Within PBEsol, GeSnO4 in P-4m2 is found to have an atomic volume of 10.6 Å³ per atom.

hexagonal CuCd₄P₃ in P6̄m2 (at 1 GPa) was studied in PBE, where its atomic volume equals 20.8 Å³ per atom.

Within PET-OMat-S (machine-learned potential), rhombohedral AgCrS₂ in R3m ((0001) plane strained biaxially by -1.5%) is found to have an atomic volume of 18.2 Å³ per atom. As measured, unstrained AgCrS2 (R3m) has a volume of 17.93 Å³/atom (4 K, diffraction).

orthorhombic TaNbP₂ in Imm2 was studied in PET-MAD-S 1.6 (machine-learned potential), where its atomic volume equals 15.9 Å³ per atom.

trigonal AuCuSnBi in P3m1 was studied in r2SCAN, where its atomic volume equals 22.2 Å³ per atom.

antifluorite Li₂Se in Fm3̄m was studied in PBE+D3(BJ), where its atomic volume equals 16.7 Å³ per atom. In experiments on it, the volume is 18.05 Å³/atom (diffraction).

Within SevenNet-l3i5 (machine-learned potential), Zn2HfSnO6 in R3 is found to have an atomic volume of 11.8 Å³ per atom.

cubic PbTiO₃ was studied in PW91, where its atomic volume equals 12.5 Å³ per atom. When PbTiO3 (P4mm) is measured, the volume is 12.66 Å³/atom (90 K, diffraction).

Zn6SSe5 in Cm was studied in r2SCAN, where its atomic volume equals 22.2 Å³ per atom.

Ge15Si in Pm (at 1 GPa) was studied in PBEsol, where its atomic volume equals 22.4 Å³ per atom.

Within PBE, L12 Fe₃Ga is found to have an atomic volume of 12.2 Å³ per atom. Measurements on it find a volume of 12.45 Å³/atom (diffraction).

beta-GeTe was studied in PBEsol, where its atomic volume equals 26.9 Å³ per atom. In the lab, it shows a volume of 26.81 Å³/atom (diffraction).

Within LDA, monoclinic Si₂CO₆ in C2 ((001) plane strained biaxially by -1.5%) is found to have an atomic volume of 9.8 Å³ per atom.

trigonal Cu₂GaAl₂ in P3m1 was studied in MACE-MPA-0 (machine-learned potential), where its atomic volume equals 15.0 Å³ per atom.

hexagonal LiFeN in P6₃mc (uniaxial strain ∥ [0001]: -1.5%) was studied in vdW-DF-C09, where its atomic volume equals 10.3 Å³ per atom.

Within PBEsol, orthorhombic NaLiMg₂F₆ in Amm2 (at 10 GPa) is found to have an atomic volume of 9.3 Å³ per atom.

Within PBE, MoP in P-6m2 is found to have an atomic volume of 14.5 Å³ per atom. Experimentally, it has a volume of 14.35 Å³/atom (diffraction).

Within RPBE+D3, hexagonal Li₃Bi in P6₃/mmc is found to have an atomic volume of 20.4 Å³ per atom.

orthorhombic YAgSTe in Pmm2 was studied in PBEsol, where its atomic volume equals 24.5 Å³ per atom.

monoclinic ScInN₂ in C2/m was studied in SevenNet-l3i5+D3(BJ) (machine-learned potential), where its atomic volume equals 12.0 Å³ per atom.

Within MACE-MPA-0 (machine-learned potential), trigonal Sn₆SSe₃Te₂ in P3m1 is found to have an atomic volume of 29.1 Å³ per atom.

cubic NiSi in F4̄3m (at 12 GPa) was studied in MS2, where its atomic volume equals 15.0 Å³ per atom. Experimentally, NiSi (Pnma) at ambient pressure has a volume of 12.10 Å³/atom (diffraction).

MgCdTe2 in P3m1 was studied in PBE, where its atomic volume equals 35.4 Å³ per atom.

ScZnInO4 in R3m (-1.6% uniaxial strain along [11-20]) was studied in PBEsol, where its atomic volume equals 12.5 Å³ per atom.